First-principles data

vdW-DF3-opt2 gives tetragonal CsAuI3 perovskite (space group I4/mmm) a computed least direct gap of 0.38 eV. Experimentally, it has a band gap of 1.06 eV (powder, optical absorption edge).

vdW-DF2 gives NaLiHSiB3O8 (space group P21/c) an energy of formation of -2.51 eV per atom.

rev-vdW-DF2 predicts that α-disodium tetraborate has a computed least direct gap of 4.50 eV.

LDA gives rhombohedral tetraboron carbide a longitudinal speed of sound of 13.7 km/s, a transverse speed of sound of 8.32 km/s and a Debye temperature of 1413 K. Experimentally, it has a longitudinal speed of sound of 13780 m/s (rhombohedral, 300 K, nominally B4C), a transverse speed of sound of 8.74 km/s (ceramic, 298 K, hot-pressed, 97% purity, about 99% dense, unstressed, ultrasonic pulse-echo) and a Debye temperature of 1480 K (polycrystal, from elastic constants, ultrasonic pulse-echo overlap).

optB86b-vdW gives antifluorite rubidium sulphide (space group Fm-3m) a volume of 38.1 Å³ per atom. Experimentally, it has a volume of 37.31 Å³/atom (diffraction).

RPA predicts that alpha-moly disilicide (space group I4/mmm) (r2SCAN-optimized structure) has a cohesive energy of 5.53 eV per atom.

MS2 predicts that CsCl-type CsI (space group Pm-3m) has a volume of 48.9 Å³ per atom. Experimentally, it has a volume of 47.62 Å³/atom (diffraction).

r2SCAN0 predicts that gadolinium calcium oxoborate (space group Cm) has a computed band gap of 7.27 eV.

BLYP gives Mn3Ta2O8 (space group I41/a) an energy of formation of -2.33 eV per atom.

HSE06+D3 gives BaV2O6·H2O (space group P212121) a volume of 13.2 Å³ per atom.

r2SCANh predicts that monazite europium(III) phosphate has a spin moment of Eu of 5.95 μB.

HSEsol gives rhenium(III) chloride (space group R-3m) (remark: it relaxed far from the starting structure) an energy of formation of -0.79 eV per atom. Measurements on ReCl3 (R-3m) find a formation enthalpy of -263.8 kJ/mol (298 K).